Computed values

When SrS5O16 (P1) is calculated with r2SCAN, of the electrons alone, at long wavelengths, the Δn is 0.080 and the index of refraction is 1.532. When tetragonal calcium tetrafluoroborate (I4/m, No. 87) is calculated with r2SCAN, of the electrons alone, at long wavelengths, the Δn is 0.001 and the index of refraction is 1.321. In experiments on Ca(BF4)2 (Pbca), the size of the birefringence is 0.002 (single crystal, at 589 nm) and the refractive index is 1.36 (single crystal, at 589 nm, middle principal value). We ran r2SCAN, of the electrons alone, at long wavelengths on cubic copper tantalum telluride (P-43m, No. 215) and found that its Δn is 0.000 and its index of refraction is 2.977. When CsAuSe3 (C2/c) is calculated with r2SCAN, of the electrons alone, at long wavelengths, the Δn is 0.434 and the index of refraction is 2.578. When hexagonal NaAs4O6I (P6/mmm, No. 191) is calculated with r2SCAN, of the electrons alone, at long wavelengths, the Δn is 0.391 and the index of refraction is 2.020. When monoclinic LiPH2S2 (C2/m, No. 12) is calculated with r2SCAN, of the electrons alone, the Δn is 0.230 and the index of refraction is 1.887. We ran HSE06, of the electrons alone, at long wavelengths on orthorhombic Sc(CN2)F (Pmmm, No. 47) and found that its Δn is 0.670 and its index of refraction is 1.824. When Ra2LaI4Br3 (P21) is calculated with r2SCAN, of the electrons alone, the Δn is 0.040 and the index of refraction is 2.009. When tetragonal CuGaSi2As4 (I-4, No. 82) is calculated with r2SCAN, of the electrons alone, at long wavelengths, the Δn is 0.053 and the index of refraction is 3.650. We ran r2SCAN, of the electrons alone on monoclinic RhTeCl (C2/m, No. 12) and found that its Δn is 0.751 and its index of refraction is 3.149. We ran r2SCAN, of the electrons alone, at long wavelengths on Sr(SCN)2 (C2/m) and found that its Δn is 0.510 and its index of refraction is 1.815. We ran r2SCAN, of the electrons alone, at long wavelengths on trigonal Rb2CuRhCl6 (P-3m1, No. 164) and found that its Δn is 0.528 and its index of refraction is 2.084. We ran r2SCAN, of the electrons alone, at long wavelengths on kesterite CZGeS (I-4, No. 82) and found that its Δn is 0.010 and its index of refraction is 2.861. In experiments on it, the refractive index is 2.65 (at 886 nm, variable-angle spectroscopic ellipsometry). We ran r2SCAN, of the electrons alone, at long wavelengths on monoclinic LiAgAs2Te4 (C2/m, No. 12) and found that its Δn is 1.182 and its index of refraction is 4.780. When PbIBr (Pnma) is calculated with r2SCAN, of the electrons alone, at long wavelengths, the Δn is 0.116 and the index of refraction is 2.602. When KLiSe (P63/mmc) is calculated with r2SCAN, of the electrons alone, the Δn is 0.022 and the index of refraction is 1.903.